Crystal, Space group, Case, Method, Volume [Å³/atom], measured
AgTi₂ZrN, P4/mmm, -, vdW-DF3-opt2, 15, -
cubic lanthanum dihydride, -, (110) plane strained biaxially by +1%, PBEsol, 15, unstrained LaH2 (Fm-3m): volume 15.17 Å³/atom (diffraction)
lithium hexafluorotitanate (Li₂TiF₆), Fm3̄m, -, PET-MAD-S 1.6 (machine-learned potential), 12, Li2TiF6 (P42/mnm): volume 10.64 Å³/atom (diffraction)
CdGeIn4O8, R3m, -, SevenNet-l3i5 (machine-learned potential), 14, -
Hg₄Se₃Te, R3m, (112̄0) plane strained biaxially by +2.4%, PBEsol, 31, -
monoclinic BaBiO3, C2/m, -1% biaxial strain in the (001) plane, PBEsol, 16, unstrained BaBiO3 (C2/m): volume 16.35 Å³/atom (diffraction)
Pb₃S₂Se, C2/c, -, PBEsol, 27, -
MgVCl6, R-3, -, r2SCAN, 22, -
In₂SbBi, I4̄2d, -, r2SCAN, 37, -
TiRh4, I4/mmm, -, MACE-MPA-0 (machine-learned potential), 14, -
WSb₂, I4/mcm, -, MACE-MPA-0 (machine-learned potential), 21, -
Zn₃S₂Se, R3m, -, PBEsol, 20, -
SnMn₂S₄, Cmmm, -, PBEsol, 19, -
Al₃Pd₂La, P6/mmm, -, PBEsol, 18, volume 18.51 Å³/atom (diffraction)
Ga₃PtSr, I4mm, at p = 5 GPa, r2SCAN+rVV10, 19, -
CdMgSi₂As₄, I4̄, -, HSE06, 24, -